We ran r2SCAN on GeSn₄C in Cm (at a pressure of 3 GPa) and found that its lattice constant a is 13.59 Å, its lattice constant b is 4.066 Å, its lattice constant c is 5.899 Å, its density is 6.287 g/cm³, its mean distance to the nearest neighbour is 2.276 Å and its shortest distance from Ge to its first shell of neighbours is 1.967 Å.
In experiments on LuPO4 (I41/amd), a = 6.792, c = 5.955 Å (zircon) and the density is 6.53 g/cm³. We ran r2SCAN on zircon-type LuPO₄ and found that its lattice constant a is 6.798 Å, its lattice constant c is 5.964 Å, its density is 6.506 g/cm³, its mean distance to the nearest neighbour is 1.658 Å and its mean distance from Lu to its 8 nearest neighbours is 2.306 Å.
When ordered Be₂Zr₀.₅Ti₀.₅ in Immm (+1% equibiaxial strain in (001)) is calculated with r2SCAN, the lattice constant a is 3.762 Å, the lattice constant b is 6.195 Å, the lattice constant c is 6.538 Å, the density is 3.818 g/cm³, the mean distance to the nearest neighbour is 2.309 Å and the shortest distance from Ti to its first shell of neighbours is 2.594 Å.
In the lab, unstrained ZnS (15R, R3m) shows a = 3.822, c = 46.79 Å (hexagonal axes). In the lab, unstrained ZnS (phase not stated) shows a density of 4.06 g/cm³ (298 K). When 15R-ZnS in R3m ([11̄00] axis strained uniaxially by -4.5%) is calculated with r2SCAN, the lattice constant a is 3.699 Å, the lattice constant c is 47.12 Å, the density is 4.212 g/cm³, the mean distance to the nearest neighbour is 2.308 Å, the shortest distance from S to its first shell of neighbours is 2.308 Å and the longest distance from S to its first shell of neighbours is 2.330 Å.
When SnGe6Si in P3m1 is calculated with r2SCAN, the lattice constant a is 4.065 Å, the lattice constant c is 13.35 Å, the density is 5.063 g/cm³, the mean distance to the nearest neighbour is 2.472 Å, the shortest distance from Sn to its first shell of neighbours is 2.562 Å and the longest distance from Sn to its first shell of neighbours is 2.611 Å.
We ran r2SCAN on MoSi2-type Au2Al in I4/mmm (+1.6% uniaxial strain along [110]) and found that its lattice constant a is 3.364 Å, its lattice constant c is 8.733 Å, its density is 14.14 g/cm³, its mean distance to the nearest neighbour is 2.725 Å, its shortest distance from Al to its first shell of neighbours is 2.725 Å and its longest distance from Al to its first shell of neighbours is 3.364 Å.
We ran HSE06 on Ba3HfZr2O9 in P-3m1 and found that its lattice constant a is 5.920 Å, its lattice constant c is 7.251 Å, its density is 6.918 g/cm³, its mean distance to the nearest neighbour is 2.265 Å, its shortest distance from O to its first shell of neighbours is 2.088 Å and its longest distance from O to its first shell of neighbours is 2.096 Å.
In experiments on BiPO4 (P21/m), the density is 6.323 g/cm³. We ran HSE06 on BiPO₄ in Cmcm and found that its lattice constant a is 6.994 Å, its lattice constant b is 6.426 Å, its lattice constant c is 7.222 Å, its density is 6.220 g/cm³ and its mean distance to the nearest neighbour is 1.670 Å.
We ran HSE06 on AgYS₂ in C2/m and found that its lattice constant a is 14.98 Å, its lattice constant b is 4.029 Å, its lattice constant c is 6.978 Å, its density is 4.598 g/cm³, its mean distance to the nearest neighbour is 2.576 Å and its β of the conventional cell is 116.5 °.
Experiment gives unstrained VBiO4 (I41/amd) a = 7.3, c = 6.457 Å (powder). Experiment gives unstrained VBiO4 (dreyerite, I41/amd) a density of 6.25 g/cm³ (X-ray). When tetragonal zircon VBiO₄ ([001] axis strained uniaxially by +4.5%) is calculated with r2SCAN, the lattice constant a is 7.199 Å, the lattice constant c is 6.744 Å, the density is 6.156 g/cm³, the mean distance to the nearest neighbour is 1.829 Å, the shortest distance from Bi to its first shell of neighbours is 2.354 Å and the longest distance from Bi to its first shell of neighbours is 2.614 Å.
We ran r2SCAN on ZnRhSc₂ in Fm3̄m and found that its lattice constant a is 6.535 Å, its density is 6.145 g/cm³ and its mean distance to the nearest neighbour is 2.830 Å.
When Ir₅Re in Cmmm is calculated with r2SCAN, the lattice constant a is 3.849 Å, the lattice constant b is 11.52 Å, the lattice constant c is 3.859 Å, the density is 22.27 g/cm³, the mean distance to the nearest neighbour is 2.681 Å and the shortest distance from Ir to its first shell of neighbours is 2.666 Å.
Experimentally, Al3Y (P63/mmc) has a = 6.276, c = 4.582 Å. Experimentally, Al3Y (hexagonal, high-temperature) has a density of 3.6 g/cm³. When α-Al₃Y is calculated with r2SCAN, the lattice constant a is 6.300 Å, the lattice constant c is 4.562 Å, the density is 3.597 g/cm³ and the mean distance to the nearest neighbour is 2.823 Å.
In experiments on MgGeP2 (sphalerite, F-43m), the density is 2.92 g/cm³ (298 K, X-ray). When MgGeP2 in I-42d is calculated with r2SCAN, the lattice constant a is 5.757 Å, the lattice constant c is 10.62 Å, the density is 2.999 g/cm³, the mean distance to the nearest neighbour is 2.383 Å and the mean distance from P to its 4 nearest neighbours is 2.434 Å.
When MnCu₂SbS₄ in I4̄2m is calculated with r2SCAN, the lattice constant a is 5.538 Å, the lattice constant c is 10.83 Å, the density is 4.318 g/cm³, the mean distance to the nearest neighbour is 2.345 Å and the mean distance from Cu to its 4 nearest neighbours is 2.304 Å.
We ran r2SCAN on Al4P3As in R-3m and found that its lattice constant a is 3.592 Å, its lattice constant c is 35.67 Å, its density is 3.446 g/cm³ and its mean distance to the nearest neighbour is 2.523 Å.
We ran HSE06 on BaP₃ in C2/m and found that its lattice constant a is 11.72 Å, its lattice constant b is 7.692 Å, its lattice constant c is 4.759 Å, its density is 3.857 g/cm³, its mean distance to the nearest neighbour is 2.442 Å and its β of the conventional cell is 112.5 °.
Experimentally, CsK2Sb (Fm-3m) has a = 8.61 Å (DO3 type, cubic). When CsK2Sb in Fm-3m is calculated with r2SCAN, the lattice constant a is 8.647 Å, the density is 3.420 g/cm³ and the mean distance to the nearest neighbour is 3.744 Å.
We ran r2SCAN on Ga2AlP2As in I-4m2 and found that its lattice constant a is 3.912 Å, its lattice constant c is 16.56 Å, its density is 3.975 g/cm³, its mean distance to the nearest neighbour is 2.385 Å, its shortest distance from Ga to its first shell of neighbours is 2.378 Å and its longest distance from Ga to its first shell of neighbours is 2.431 Å.
In experiments on unstrained Na2PdC2 (P-3m1), a = 4.464 Å (powder diffraction). We ran HSE06 on Na2PdC2 in P-3m1 (-3.6% uniaxial strain along [0001]) and found that its lattice constant a is 4.517 Å, its lattice constant c is 5.064 Å, its density is 3.274 g/cm³, its mean distance to the nearest neighbour is 1.939 Å, its shortest distance from Pd to its first shell of neighbours is 1.911 Å and its longest distance from Pd to its first shell of neighbours is 1.911 Å.
When Ba4SbCl5 in Immm is calculated with r2SCAN, the lattice constant a is 4.929 Å, the lattice constant b is 8.791 Å, the lattice constant c is 17.68 Å, the density is 3.677 g/cm³ and the mean distance to the nearest neighbour is 3.181 Å.
When MgSiP2 (I-42d) at ambient pressure is measured, a = 5.72, c = 10.11 Å. When MgSiP2 (chalcopyrite, I-42d) at ambient pressure is measured, the density is 2.29 g/cm³ (from lattice constants). We ran r2SCAN on chalcopyrite MgSiP₂ in I4̄2d (at a pressure of 1 GPa) and found that its lattice constant a is 5.697 Å, its lattice constant c is 10.12 Å, its density is 2.313 g/cm³, its mean distance to the nearest neighbour is 2.314 Å, its shortest distance from Mg to its first shell of neighbours is 2.530 Å and its longest distance from Mg to its first shell of neighbours is 2.530 Å.
We ran HSE06 on ScCsS₂ in P6₃/mmc ([11̄00] axis strained uniaxially by -1.5%) and found that its lattice constant a is 3.839 Å, its lattice constant c is 15.88 Å, its density is 3.927 g/cm³, its mean distance to the nearest neighbour is 2.808 Å, its shortest distance from S to its first shell of neighbours is 2.607 Å and its longest distance from S to its first shell of neighbours is 2.629 Å.
We ran r2SCAN on La₆AsP₃Se₂ in C2 (+1.6% equibiaxial strain in (100)) and found that its lattice constant a is 7.382 Å, its lattice constant b is 13.18 Å, its lattice constant c is 7.580 Å, its density is 5.558 g/cm³, its mean distance to the nearest neighbour is 3.019 Å and its shortest distance from La to its first shell of neighbours is 2.996 Å.